{"formula": "Sr4Cu2O7", "sg": "Cmmm", "xc": "r2SCAN+rVV10", "volume [Å³ per atom]": 16.2}
{"formula": "Sc3AsTe2", "sg": "C2/m", "xc": "DFT-r2SCAN", "volume [Å³ per atom]": 23.8}
{"formula": "Zr4LaSe8", "sg": "R-3m", "xc": "DFT-r2SCAN", "volume [Å³ per atom]": 27.2}
{"formula": "ZnBeSi2N4", "sg": "I-4", "xc": "DFT-HSE06", "volume [Å³ per atom]": 9.3}
{"formula": "La3Te2S", "sg": "P-3m1", "xc": "DFT-PBEsol", "volume [Å³ per atom]": 29.7}
{"formula": "BaCa2MgSi2O8", "sg": "P-3", "xc": "DFT-r2SCAN", "volume [Å³ per atom]": 12.4, "measured": "volume 12.38 Å³/atom (diffraction)"}
{"formula": "B2 InNi", "xc": "DFT-r2SCAN", "volume [Å³ per atom]": 15.1}
{"formula": "Sc2Ba3O6", "sg": "I4/mmm", "xc": "DFT-r2SCAN", "volume [Å³ per atom]": 16.8}
{"formula": "Ta2Co3Ge", "sg": "P63/mmc", "xc": "DFT-r2SCAN", "volume [Å³ per atom]": 12.9}
{"formula": "Hf3TaN2", "sg": "Cmcm", "xc": "DFT-r2SCAN", "volume [Å³ per atom]": 14.8}
{"formula": "CdNi4Yb", "sg": "F-43m", "xc": "DFT-r2SCAN", "volume [Å³ per atom]": 14.0}
{"formula": "PdK2Te2", "sg": "Immm", "xc": "DFT-r2SCAN", "volume [Å³ per atom]": 32.8}
{"formula": "magnesium pyrovanadate", "sg": "C2/c", "xc": "DFT-HSE06", "volume [Å³ per atom]": 13.4, "measured": "Mg2V2O7 (P-1): volume 12.13 Å³/atom (diffraction)"}
{"formula": "Ta2Sr5O10", "sg": "P21", "xc": "r2SCANh", "volume [Å³ per atom]": 15.4}
{"formula": "La4ZnTe3", "sg": "R-3m", "xc": "rev-vdW-DF2", "volume [Å³ per atom]": 32.7}
{"formula": "TbMnSi", "sg": "P4/nmm", "xc": "DFT-r2SCAN", "volume [Å³ per atom]": 19.4, "measured": "volume 19.09 Å³/atom (diffraction)"}
{"formula": "LiGa2AsSe2", "sg": "I-4m2", "xc": "DFT-r2SCAN", "volume [Å³ per atom]": 23.1}
{"formula": "In4Pd", "sg": "P4/nbm", "xc": "optB86b-vdW", "volume [Å³ per atom]": 23.7}
{"formula": "Li4MnSn2Se7", "sg": "Cc", "xc": "DFT-r2SCAN", "volume [Å³ per atom]": 25.6}
{"formula": "Sc6Se2S3", "sg": "C2/m", "xc": "DFT-PBEsol", "volume [Å³ per atom]": 19.2}
{"formula": "AlInNa2Te4", "sg": "I-42m", "xc": "HSEsol", "volume [Å³ per atom]": 29.2}
{"formula": "stannite copper cadmium tin sulfide", "xc": "DFT-r2SCAN", "volume [Å³ per atom]": 21.2}
{"formula": "GaFe3C", "sg": "R-3m", "xc": "DFT-r2SCAN", "volume [Å³ per atom]": 11.3}
{"formula": "Nb2Sr3O8", "sg": "R-3", "xc": "r2SCAN+rVV10", "volume [Å³ per atom]": 15.4}